Computed values

Within r²SCAN, PbSrPBr (R3m) (+1% uniaxial strain along [1-100]) is found to have a harmonic average of the effective mass of holes over crystal directions of 0.836 m₀.
Mn2Co3Si (P6_3/mmc) was studied in MACE-MPA-0 (machine-learned potential), where its enthalpy of formation equals -0.20 eV/atom.
C6F4I2 (P2_1/c) (+1% biaxial strain in the (001) plane) was studied in PET-MAD-S 1.6+D3(BJ) (machine-learned potential), where its volume equals 17.9 Å^3/atom. Experiment gives unstrained C6F4I2 (P21/c) a volume of 17.39 Å³/atom (180 K, diffraction).
Within PET-OMAD-S (machine-learned potential), Hg3ZnS4 (Amm2) is found to have a volume of 23.7 Å^3/atom.
EuOsGa3 (Pm-3m) was studied in PBE+U, where its largest on-site spin moment equals 6.660 μB.
KScTe4 (P4/nbm) was studied in PET-OMat-S (machine-learned potential), where its enthalpy of formation equals -0.83 eV/atom.
Ba3P2O2S6 (P-3m1) was studied in TPSSh, where its calculated Eg (direct) equals 2.984 eV.
Within GGA-PBEsol, Nb2Co2In (P4/mbm) (+1.5% uniaxial strain along [100]) is found to have a volume of 14.9 Å^3/atom.
Hg2SSe (P3m1) was studied in Stillinger-Weber (force field), where its Voigt–Reuss–Hill shear modulus equals 21.30 GPa, its Hill-averaged Young's modulus equals 57.09 GPa, its elastic stiffness coefficient c11 equals 89.76 GPa, its elastic stiffness coefficient c12 equals 46.86 GPa, its elastic stiffness coefficient c13 equals 42.13 GPa and its elastic stiffness coefficient c33 equals 93.57 GPa.
Within r2SCAN+SOC, La3Sn4Ge2 (C2/m) is found to have a volume of 28.0 Å^3/atom.
KTlBr2 (R-3m) was studied in MS2, where its calculated Eg equals 3.59 eV.
Within LDA, InBiSe2 (R3m) (+1.5% uniaxial strain along [1-100]) (remark: doubtful: the k-points may have missed a band edge, or a crossing of bands) is found to have a calculated Eg of 0.51 eV.
Within r²SCAN, KGdSeS (P2/m) is found to have a harmonic average of the effective mass of holes over crystal directions of 0.486 m₀, a Voigt–Reuss–Hill shear modulus of 27.03 GPa, a Hill-averaged Young's modulus of 66.62 GPa, a largest on-site spin moment of 7.009 μB, a Poisson's ratio νH in the Hill approximation of 0.232 and an isotropic aggregate VP of 4.136 km/s.
Within LDA, OF2 (Pnma) is found to have a conduction-band effective mass of 2.24 m₀.
Within CAM-B3LYP, orthorhombic copper cadmium germanium sulfide (+0.5% biaxial strain in the (010) plane) is found to have a calculated Eg (direct) of 4.543 eV. When unstrained Cu2CdGeS4 (orthorhombic wurtzite-like, Pmn21) is measured, the band gap is 2.05 eV (quoted from earlier experiment).
Within SevenNet-l3i5 (machine-learned potential), Pb3Hg2S5 (C2/m) is found to have a Voigt–Reuss–Hill shear modulus of 17.40 GPa, a Hill-averaged Young's modulus of 45.81 GPa, a Poisson's ratio νH in the Hill approximation of 0.317, an isotropic aggregate VP of 2.903 km/s, a transverse acoustic velocity vT in polycrystalline form of 1.504 km/s and an elastic Debye temperature θD of 170.2 K.